## ordered Ge0.875Si0.125 (#35), +1% (001) biaxial strain
GFN1-xTB (tight binding) results
volume per atom: 24.3 Å3/atom

## zinc-blende ZrC (#216)
r2SCAN results
computed electronic band gap: 0.73 eV

## NiHfGe2Si2 (#22)
PBEsol results
volume per atom: 15.1 Å3/atom

## Pd2Si (#58), P = 10 GPa
PBEsol results
remark: doubtful: it relaxed to a cell whose proportions differ from the given one's by over 8%
volume per atom: 13.6 Å3/atom
observed: Pd2Si (P-62m) at ambient pressure: volume = 13.94 Å³/atom (diffraction)

## GaIn5N6 (#157), +3% [1-100] uniaxial strain
LDA results
unit-cell parameter a: 6.090 Å
c: 5.538 Å
mass density: 6.944 g/cm³
average nearest-neighbour interatomic distance: 2.057 Å
smallest first-neighbour distance of indium: 2.126 Å
longest In bond length in the first coordination shell: 2.183 Å

## BeBr2 (Ibam), -3% uniaxial strain along [001]
HSE06@PBE results
computed direct gap E_g,dir: 6.662 eV

## Zn3HgSe2Te2 (#25), +1.5% strain along the [100] axis, no transverse cell relaxation
Stillinger-Weber (force field) results
lowest Γ-point phonon frequency excluding acoustic modes (imaginary reported as negative): 52.09 cm^-1

## double perovskite TaScBa2O6
PBEsol results
electron effective mass: 0.55 m0

## Pb2BiVO6 (P4/mmm), at 12 GPa
SevenNet-0 (machine-learned potential) results
remark: not the ground state
volume per atom: 13.4 Å3/atom
observed: Pb2BiVO6 (Pc) at ambient pressure: volume = 16.36 Å³/atom (diffraction)

## Ta2O5 (#65), +1.6% biaxial strain in (001), no Poisson relaxation
PBE results
computed direct gap E_g,dir: 2.875 eV
observed: unstrained Ta2O5 (Amm2): band gap = 4.0 eV (powder, diffuse reflectance)

## Ba2BiNbO6 (P4/mmm)
SevenNet-0 (machine-learned potential) results
B_0: 109 GPa

## Al2InAs2Sb (#8)
PBE results
volume per atom: 27.5 Å3/atom